r2SCAN predicts that Y2Rh2Cu (space group Immm) has a bulk modulus of 117 GPa.
PBEsol predicts that rhombohedral Ti2HfMo2 intermetallic (space group R-3m) has a bulk modulus of 159 GPa.
SevenNet-0 (machine-learned potential) gives tetragonal LuZnGa2 intermetallic (space group P4/mmm) a bulk modulus of 68 GPa.
LDA gives rhombohedral potassium thallium lead chloride KTlPb2Cl6 (space group R3) (remark: doubtful: it relaxed to a cell whose proportions differ from the given one's by over 8%) a bulk modulus of 15 GPa.
PBEsol gives monoclinic KCd2InTe3Se (space group Cm) a bulk modulus of 20 GPa.
HSE06 gives tetragonal TaNb2Al intermetallic (space group P4/mmm) a bulk modulus of 178 GPa.
PET-OMAD-S (machine-learned potential) gives NbV2Zn3 (space group C2/m) a bulk modulus of 153 GPa.
PBEsol predicts that cubic In4SbP3 (space group Pm-3m) has a bulk modulus of 74 GPa.
PBEsol predicts that SrCa2P2 (space group P-3m1) has a bulk modulus of 44 GPa.
PBEsol predicts that tetragonal strontium palladium rhodium germanide SrPdRhGe2 (space group I-4m2) has a bulk modulus of 88 GPa.
PET-OMAD-S (machine-learned potential) gives cubic lithium zirconium rhodium germanide LiZrRhGe (space group F-43m) a bulk modulus of 140 GPa.
rVV10 gives rhombohedral CaAgSeCl (space group R-3m) a bulk modulus of 36 GPa.
rVV10 gives HfSn2Se6 (space group C2/m) a bulk modulus of 34 GPa.
PBEsol predicts that tetragonal cesium zinc fluoride Cs2ZnF4 (space group I4/mmm) has a bulk modulus of 36 GPa.
r2SCAN gives tetragonal CaB2C2 (space group I4/mcm) a bulk modulus of 142 GPa.
optB88-vdW predicts that orthorhombic SnSi2CGe2 (space group Imm2) has a bulk modulus of 75 GPa.
HSE06 gives La2CdCuSi2 (space group P-6m2) a bulk modulus of 73 GPa.
PET-OMat-S (machine-learned potential) predicts that tetragonal CaZr2Pt2 intermetallic (space group I4/mmm) has a bulk modulus of 103 GPa.
HSE06 gives tetragonal lanthanum scandium sulfide LaScS2 (space group P4/mmm) a bulk modulus of 91 GPa.
MACE-MPA-0 (machine-learned potential) gives trigonal sodium lithium yttrium antimonide NaLi2YSb2 (space group P-3m1) a bulk modulus of 40 GPa.
PET-OMat-S+D3(BJ) (machine-learned potential) gives monoclinic cesium rubidium potassium bromide CsRbK2Br4 (space group P2/m) a bulk modulus of 14 GPa.
As measured, HfGeO4 (I41/a) has a bulk modulus of 242 GPa (high-pressure angle-dispersive powder X-ray diffraction). PBEsol gives orthorhombic hafnium germanate (space group Cmmm) a bulk modulus of 228 GPa.
PET-OMat-S (machine-learned potential) predicts that MgCdGe2Bi3As (space group P1) has a bulk modulus of 33 GPa.
PBEsol gives tetragonal zirconium aluminum antimonide Zr2AlSb3 (space group P-4m2) a bulk modulus of 101 GPa.
MACE-MPA-0 (machine-learned potential) predicts that tetragonal Ti2Pt2Ni2InAl (space group P-4m2) has a bulk modulus of 163 GPa.
PBEsol gives monoclinic ScYTl2Te3S (space group Pm) a bulk modulus of 36 GPa.
HSE06 predicts that tetragonal calcium copper zinc boride CaCu2Zn2B (space group P4/mmm) has a bulk modulus of 85 GPa.
AM05 predicts that rhombohedral calcium hafnium antimonide CaHfSb2 (space group R3m) has a bulk modulus of 60 GPa.
PBEsol predicts that rhombohedral zirconium cobalt silicide ZrCoSi2 (space group R-3m) has a bulk modulus of 175 GPa.
HSE06 predicts that orthorhombic Mn3Ga2Al intermetallic (space group Cmmm) (remark: doubtful) has a bulk modulus of 65 GPa.
SevenNet-l3i5 (machine-learned potential) gives monoclinic barium bismuth oxyborate (space group C2/m) a bulk modulus of 40 GPa.
MACE-MPA-0 (machine-learned potential) gives NiMoF6 (space group R-3) a bulk modulus of 25 GPa.